DFT results

r2SCAN+rVV10 run on NiAu2Bi4 in R-3m finished: average volume per atom = 24.8 Å³ per atom
r2SCAN meta-GGA run on Ca3 P14 Si8 in #14 finished: average volume per atom = 20.6 Å³ per atom
r2SCAN+U run on yttrium titanium oxide YTi2O5 in #59 finished: average volume per atom = 12.7 Å³ per atom
r2SCAN+U run on LuV0.5Ni0.5O3 in Pnma, random alloy finished: average volume per atom = 10.8 Å³ per atom
r2SCAN+rVV10 run on chalcostibite CuSbS2 finished: average volume per atom = 20.5 Å³ per atom; vs measured: volume = 20.69 Å³/atom (diffraction)
r2SCAN+rVV10 run on MoSe0.5Te1.5 in P63/mmc, random alloy finished: average volume per atom = 24.6 Å³ per atom
r2SCAN meta-GGA run on S0.119Sn0.881O2 in #136, substitutionally disordered alloy finished: average volume per atom = 12.2 Å³ per atom
r2SCAN+U run on VInO3 in C2/c, random alloy finished: average volume per atom = 11.5 Å³ per atom
r2SCAN meta-GGA run on W0.767V0.233B in #63, substitutionally disordered alloy finished: average volume per atom = 10.1 Å³ per atom
r2SCAN+rVV10 run on 1T-ZrSe2 in #164 finished: average volume per atom = 25.6 Å³ per atom
r2SCAN meta-GGA run on BaTi0.381Sn0.619O3 in Pm-3m, random alloy finished: average volume per atom = 13.6 Å³ per atom
r2SCAN meta-GGA run on silver bismuth oxide Ag4Bi2O5 in #52 finished: average volume per atom = 16.5 Å³ per atom; vs measured: volume = 16.22 Å³/atom (diffraction)
r2SCAN meta-GGA run on Zr2Co0.25Ir0.75 in #140, substitutionally disordered alloy finished: average volume per atom = 19.9 Å³ per atom
r2SCAN meta-GGA run on tetragonal BaNi2As2 finished: average volume per atom = 20.1 Å³ per atom
r2SCAN+rVV10 run on Br1 Cl1 In2 in #38 finished: average volume per atom = 29.7 Å³ per atom
r2SCAN+rVV10 run on Ac2GeAt2 in R-3m finished: average volume per atom = 42.6 Å³ per atom
r2SCAN+rVV10 run on copper telluride Cu2Te in #12 finished: average volume per atom = 18.7 Å³ per atom
r2SCAN+U run on CoZrF6 in R-3m finished: average volume per atom = 16.5 Å³ per atom; vs measured: CoZrF6 (R-3): volume = 15.07 Å³/atom (diffraction)
r2SCAN+rVV10 run on NiCrSe4 in P2/m finished: average volume per atom = 19.3 Å³ per atom
r2SCAN meta-GGA run on ytterbium carbide YbC2 in #139 finished: average volume per atom = 14.0 Å³ per atom
r2SCAN meta-GGA run on bismuth palladium oxide Bi3PdO7 in #20 finished: average volume per atom = 14.0 Å³ per atom
r2SCAN meta-GGA run on Pd2Ge0.476As0.524 in P-62m, random alloy finished: average volume per atom = 15.3 Å³ per atom
r2SCAN meta-GGA run on ScGdO3 in #206, substitutionally disordered alloy finished: average volume per atom = 13.7 Å³ per atom
r2SCAN+rVV10 run on bismuth sulfide Bi5S7 in #12 finished: average volume per atom = 25.7 Å³ per atom